Calculated properties

We ran DFT (LDA) on CsCl3 (R-3m) and found that its volume per atom is 43.7 Å^3/atom.
We ran optB88-vdW on RhIn2 (I4/mcm) and found that its volume per atom is 20.8 Å^3/atom.
When SrS (R3m) is calculated with rSCAN, the volume per atom is 27.7 Å^3/atom. In the lab, SrS (Fm-3m) shows a volume of 27.14 Å³/atom (diffraction).
We ran PET-OMAD-S (machine-learned potential) on Pb2GeSi (I212121) and found that its volume per atom is 30.2 Å^3/atom.
We ran r²SCAN+D3(BJ)-ATM on ZrAgSn (I4mm) and found that its volume per atom is 20.8 Å^3/atom.
When As5P3 (P1) is calculated with r²SCAN+D3(BJ), the volume per atom is 21.9 Å^3/atom.
When PtCoO2 delafossite is calculated with DFT-PBEsol, the volume per atom is 10.1 Å^3/atom.
When Ga4SnSb2Te (I-42m) (at 4 GPa) is calculated with r²SCAN+rVV10+SOC, the volume per atom is 27.1 Å^3/atom.
When Zn3STe2 (Cc) is calculated with Stillinger-Weber (force field), the volume per atom is 25.4 Å^3/atom.
When Ni4SiAs3 (P-6m2) is calculated with DFT-r2SCAN, the volume per atom is 13.7 Å^3/atom.
When CdHg2ZnTe4 (P-4m2) (+1% biaxial strain in the (110) plane) is calculated with PET-OMat-S (machine-learned potential), the volume per atom is 35.1 Å^3/atom.
When TiNbCu3Al (Amm2) is calculated with BEEF-vdW, the volume per atom is 14.6 Å^3/atom.
When Cd2Sn2BiAs3 (C2) is calculated with DFT-HSE06, the volume per atom is 30.5 Å^3/atom.
When ZrPd3 (Pm-3m) is calculated with DFT-r2SCAN, the volume per atom is 16.0 Å^3/atom. As measured, ZrPd3 (P63/mmc) has a volume of 15.74 Å³/atom (diffraction).
When NbRhBi (F-43m) is calculated with DFT-PBEsol, the volume per atom is 20.5 Å^3/atom.
When BaRuFeS6 (P-6m2) is calculated with DFT-PBEsol, the volume per atom is 21.7 Å^3/atom.
We ran r²SCAN+D3(BJ) on Sb2Se2Te (R3m) (+0.5% uniaxial strain along [0001]) and found that its volume per atom is 28.9 Å^3/atom. In the lab, unstrained Sb2Se2Te (R3m) shows a volume of 28.79 Å³/atom (diffraction).
When Ni3Si (I4/mmm) is calculated with DFT-PBEsol, the volume per atom is 10.4 Å^3/atom.
We ran HSEsol on NiPt5Fe2 (I4/mmm) and found that its volume per atom is 13.9 Å^3/atom.
When RhBiS (P213) is calculated with DFT-r2SCAN (remark: doubtful: two programs disagree under PBEsol), the volume per atom is 19.7 Å^3/atom.
When SnGe3S2Se6 (Pm) is calculated with rev-vdW-DF2, the volume per atom is 23.4 Å^3/atom.
When La2CdAl7 (P4mm) is calculated with DFT-HSE06, the volume per atom is 21.6 Å^3/atom.
We ran DFT-HSE06 on NbGa3 (I4/mmm) (-0.8% uniaxial strain along [001]) and found that its volume per atom is 15.6 Å^3/atom. In experiments on unstrained NbGa3 (I4/mmm), the volume is 15.65 Å³/atom (293 K, diffraction).
We ran DFT-r2SCAN on SnCd2Zn2Te5 (R3m) and found that its volume per atom is 34.2 Å^3/atom.
We ran HSEsol+SOC on TaRu5 (P4/mmm) and found that its volume per atom is 13.8 Å^3/atom.
We ran vdW-DF3-opt1 on ZnAlBO4 (I-4) (-1.6% biaxial strain in the (001) plane) and found that its volume per atom is 10.1 Å^3/atom.
We ran DFT-HSE06 on In4RhCu (I422) and found that its volume per atom is 19.7 Å^3/atom.
When HfLi (P4/nmm) is calculated with optPBE-vdW, the volume per atom is 21.1 Å^3/atom.
When In6BP4As3 (R3m) is calculated with PET-OMat-S (machine-learned potential), the volume per atom is 25.6 Å^3/atom.
When Ti4ZrC4 (I4/m) is calculated with OFR2, the volume per atom is 11.8 Å^3/atom.
When chalcopyrite CuGaSe2 (I-42d) is calculated with DFT (LDA), the volume per atom is 21.1 Å^3/atom. In the lab, it shows a volume of 21.76 Å³/atom (293 K, diffraction).
When Ag2PbSe2Te (Cmc21) is calculated with DFT (LDA), the volume per atom is 28.7 Å^3/atom.